Compound; Space group; System; Method; Remark; Work function [eV]; experiment
Ag2CuAl2(010) slab; Immm; 7.8 Å film; r2SCAN; -; 4.33; -
δ-AuSn(10-10) slab; -; 7.5 Å film; PBE+D3(BJ); -; 4.17; -
bcc strontium(110) slab; -; 9.9 Å film; PBEsol; -; 2.53; Sr (Fm-3m): work function = 2.59 eV (experimental value quoted from Michaelson's 1977 compilation)
W; Im-3m; (111) surface, 12.9 Å film; RPBE; -; 3.99; work function = 4.46 eV (single crystal, (111) face, field emission)
LuNbS6; Pm; sheet, 2 layers; PBE+D3(BJ); doubtful; 5.87; -
rock-salt indium(III) nitride(001) slab; Fm-3m; 11.6 Å film; WC; -; 4.33; -
Ta2TiC3(110) slab; I4/mmm; 8.8 Å film; PBEsol; doubtful; 3.74; -
MgRuN2; R3m; (11-20) surface, 4.9 Å film; PBEsol; -; 3.91; -